| formula | space group | system | theory | result | experiment |
|---|---|---|---|---|---|
| NbTaO₅ | P2₁/m | - | PBEsol | lattice parameter a 3.832 angstrom; lattice parameter b 7.691 angstrom; unit-cell parameter c 6.752 angstrom; calculated density 6.132 g/cm³; average nearest-neighbor distance ⟨d_NN⟩ 1.919 angstrom; lattice parameter β (conventional cell) 105.6 degrees | - |
| WTaSSe₃ | P3m1 | -3.6% isotropic strain within the (112̄0) plane | rVV10 | lattice parameter a 3.320 angstrom; unit-cell parameter c 12.32 angstrom; calculated density 8.710 g/cm³; average nearest-neighbor distance ⟨d_NN⟩ 2.525 angstrom; minimum first-shell coordination distance d_min of Ta 2.575 angstrom; distance from Ta to its farthest first-shell neighbor 2.613 angstrom | - |
| Ni₃BaCs₄F₁₂ | R3̄m | - | PBE+U | lattice parameter a 6.447 angstrom; unit-cell parameter c 32.00 angstrom | - |
| AlMo₂N₃ | P3̄m1 | 1.5 GPa | PBEsol | lattice parameter a 2.817 angstrom; unit-cell parameter c 8.040 angstrom; calculated density 7.841 g/cm³; average nearest-neighbor distance ⟨d_NN⟩ 2.079 angstrom; mean distance d_avg of the 6 nearest atoms from the Al site 1.987 angstrom | - |
| WMoIrAg | Pmm2 | -0.8% uniaxial strain along [100] | LDA | lattice parameter a 2.716 angstrom; lattice parameter b 4.453 angstrom; unit-cell parameter c 4.902 angstrom; calculated density 16.24 g/cm³; average nearest-neighbor distance ⟨d_NN⟩ 2.716 angstrom; minimum first-shell coordination distance d_min of Mo 2.716 angstrom | - |
| PbGe | F4̄3m | - | PBE | lattice parameter a 6.429 angstrom; calculated density 6.995 g/cm³; average nearest-neighbor distance ⟨d_NN⟩ 2.784 angstrom | - |
| Al₂Ga₃InN₆ | P4̄m2 | -1.5% isotropic strain within the (110) plane | PBE | lattice parameter a 3.238 angstrom; unit-cell parameter c 13.56 angstrom; calculated density 5.399 g/cm³; average nearest-neighbor distance ⟨d_NN⟩ 1.951 angstrom; minimum first-shell coordination distance d_min of In 2.134 angstrom; distance from In to its farthest first-shell neighbor 2.134 angstrom | - |
| GaIn₅PAs₅ | P3m1 | +0.75% isotropic strain within the (0001) plane | PBEsol | lattice parameter a 4.265 angstrom; unit-cell parameter c 20.68 angstrom; calculated density 5.350 g/cm³; average nearest-neighbor distance ⟨d_NN⟩ 2.575 angstrom; minimum first-shell coordination distance d_min of P 2.546 angstrom; distance from P to its farthest first-shell neighbor 2.588 angstrom | - |
| SnTlIn₂Ti₁₂ | P6̄m2 | - | PBEsol | lattice parameter a 5.839 angstrom; unit-cell parameter c 9.464 angstrom; calculated density 6.697 g/cm³; average nearest-neighbor distance ⟨d_NN⟩ 2.887 angstrom; minimum first-shell coordination distance d_min of Sn 2.902 angstrom; distance from Sn to its farthest first-shell neighbor 2.920 angstrom | - |
| Pb₃Mg₃S₅Se | P3m1 | - | PBEsol | lattice parameter a 3.925 angstrom; unit-cell parameter c 19.74 angstrom; calculated density 5.888 g/cm³; average nearest-neighbor distance ⟨d_NN⟩ 2.744 angstrom | - |
| TaHf₂LuO₈ | I4̄ | - | r²SCAN | lattice parameter a 5.103 angstrom; unit-cell parameter c 10.45 angstrom; calculated density 10.27 g/cm³; average nearest-neighbor distance ⟨d_NN⟩ 1.996 angstrom | - |
| HfTi3Si4 | Pm | -0.5% biaxial strain in the (001) plane | PBEsol | lattice parameter a 5.010 angstrom; lattice parameter b 3.636 angstrom; unit-cell parameter c 6.593 angstrom; calculated density 6.006 g/cm³; average nearest-neighbor distance ⟨d_NN⟩ 2.485 angstrom; minimum first-shell coordination distance d_min of Ti 2.539 angstrom | - |
| ordered Sr₀.₅Ca₀.₅TiO₃ | I4̄2m | - | PBE | lattice parameter a 5.474 angstrom; unit-cell parameter c 7.882 angstrom; calculated density 4.492 g/cm³; average nearest-neighbor distance ⟨d_NN⟩ 2.081 angstrom | - |
| Y2GaIn2As | Amm2 | at 0.5 GPa | PBE | lattice parameter a 6.007 angstrom; lattice parameter b 4.454 angstrom; unit-cell parameter c 10.44 angstrom; calculated density 6.564 g/cm³; average nearest-neighbor distance ⟨d_NN⟩ 2.961 angstrom; minimum first-shell coordination distance d_min of As 2.965 angstrom | - |
| Ta | Im-3m | - | LDA | lattice parameter a 3.252 angstrom; calculated density 17.47 g/cm³; average nearest-neighbor distance ⟨d_NN⟩ 2.816 angstrom | a = 3.3 Å (cubic), density = 16600 kg/m³ (at STP) |
| HfTa2C2Si | P-3m1 | at 10 GPa | r²SCAN | lattice parameter a 3.119 angstrom; unit-cell parameter c 9.213 angstrom; calculated density 12.68 g/cm³; average nearest-neighbor distance ⟨d_NN⟩ 2.265 angstrom; minimum first-shell coordination distance d_min of Ta 2.148 angstrom; distance from Ta to its farthest first-shell neighbor 2.148 angstrom | - |
| CrSeO₅ | P4/n | - | PBE+U | lattice parameter a 6.564 angstrom; unit-cell parameter c 3.756 angstrom | - |
| Ir2Co3 | Immm | -0.75% biaxial strain in the (001) plane | PBE | lattice parameter a 2.627 angstrom; lattice parameter b 3.621 angstrom; unit-cell parameter c 13.01 angstrom; calculated density 15.06 g/cm³; average nearest-neighbor distance ⟨d_NN⟩ 2.477 angstrom; minimum first-shell coordination distance d_min of Co 2.391 angstrom | - |
| SnNiYSb | I4̄2d | - | PBE | lattice parameter a 4.468 angstrom; unit-cell parameter c 38.38 angstrom | - |
| tetragonal TiBaO₃ | - | - | PBEsol | lattice parameter a 3.968 angstrom; unit-cell parameter c 4.070 angstrom; calculated density 6.045 g/cm³; average nearest-neighbor distance ⟨d_NN⟩ 2.089 angstrom | a = 3.993, c = 4.037 Å (295 K, powder XRD), density = 6.02 g/cm³ (perovskite) |
| Al₅Cu₄Au | Cm | - | PBEsol | lattice parameter a 12.15 angstrom; lattice parameter b 4.111 angstrom; unit-cell parameter c 7.023 angstrom; calculated density 6.780 g/cm³; average nearest-neighbor distance ⟨d_NN⟩ 2.462 angstrom; lattice parameter β (conventional cell) 125.1 degrees | - |
| Ge7Se6Te | C2/m | - | PBEsol | lattice parameter a 17.31 angstrom; lattice parameter b 3.971 angstrom; unit-cell parameter c 9.715 angstrom; calculated density 5.954 g/cm³; average nearest-neighbor distance ⟨d_NN⟩ 2.779 angstrom; lattice parameter β (conventional cell) 112.0 degrees | - |
| ordered SrHf₀.₅Ti₀.₅O₃ | Pmm2 | - | PBEsol | lattice parameter a 4.010 angstrom; lattice parameter b 7.929 angstrom; unit-cell parameter c 4.068 angstrom; calculated density 6.388 g/cm³; average nearest-neighbor distance ⟨d_NN⟩ 2.081 angstrom | - |
| Nb₅ZrCN₅ | P4mm | - | PBEsol | lattice parameter a 3.126 angstrom; unit-cell parameter c 13.29 angstrom; calculated density 8.159 g/cm³; average nearest-neighbor distance ⟨d_NN⟩ 2.171 angstrom; minimum first-shell coordination distance d_min of C 2.118 angstrom; distance from C to its farthest first-shell neighbor 2.210 angstrom | - |
| Gd₂SiMoO₈ | I4̄ | +0.75% isotropic strain within the (001) plane | PBEsol | lattice parameter a 5.103 angstrom; unit-cell parameter c 10.99 angstrom; calculated density 6.574 g/cm³; average nearest-neighbor distance ⟨d_NN⟩ 1.831 angstrom; minimum first-shell coordination distance d_min of O 1.675 angstrom; distance from O to its farthest first-shell neighbor 1.783 angstrom | - |
| La2NiZnSb4 | P-4m2 | at 4 GPa | PBEsol | lattice parameter a 4.270 angstrom; unit-cell parameter c 10.06 angstrom; calculated density 8.049 g/cm³; average nearest-neighbor distance ⟨d_NN⟩ 2.864 angstrom | - |
| CdLaLiP₂ | Pmmm | 10 GPa | PBEsol | lattice parameter a 3.822 angstrom; lattice parameter b 3.976 angstrom; unit-cell parameter c 5.645 angstrom; calculated density 6.198 g/cm³; average nearest-neighbor distance ⟨d_NN⟩ 2.538 angstrom; minimum first-shell coordination distance d_min of Cd 2.605 angstrom | - |
| SnGe3Se4 | Pm | -0.75% uniaxial strain along [010] | rev-vdW-DF2 | lattice parameter a 4.447 angstrom; lattice parameter b 3.934 angstrom; unit-cell parameter c 11.20 angstrom; calculated density 5.529 g/cm³; average nearest-neighbor distance ⟨d_NN⟩ 2.615 angstrom; minimum first-shell coordination distance d_min of Ge 2.565 angstrom | - |
| Ga₄CuRu | Pmmm | - | LDA | lattice parameter a 3.140 angstrom; lattice parameter b 4.341 angstrom; unit-cell parameter c 6.566 angstrom; calculated density 8.229 g/cm³; average nearest-neighbor distance ⟨d_NN⟩ 2.522 angstrom; minimum first-shell coordination distance d_min of Cu 2.522 angstrom | - |
| Ge₂Ga₂Te₅ | P3̄m1 | -2.4% isotropic strain within the (0001) plane | r²SCAN+rVV10 | lattice parameter a 3.992 angstrom; unit-cell parameter c 17.00 angstrom; calculated density 6.532 g/cm³; average nearest-neighbor distance ⟨d_NN⟩ 2.787 angstrom; minimum first-shell coordination distance d_min of Te 2.685 angstrom; distance from Te to its farthest first-shell neighbor 3.027 angstrom | - |
| VNb2TaC4 | R3m | - | PBE | lattice parameter a 3.125 angstrom; unit-cell parameter c 30.38 angstrom; calculated density 9.031 g/cm³; average nearest-neighbor distance ⟨d_NN⟩ 2.191 angstrom; minimum first-shell coordination distance d_min of V 2.136 angstrom; distance from V to its farthest first-shell neighbor 2.153 angstrom | - |
| Co₂BaNaF₇ | Imma | - | PBE+U | lattice parameter a 7.619 angstrom; lattice parameter b 7.852 angstrom; unit-cell parameter c 10.81 angstrom | - |